Calculated properties

[DFT (PBE)] ZrO2 [P42/nmc]: volume = 11.5 Å3/atom; vs experiment: volume = 11.16 Å³/atom (diffraction)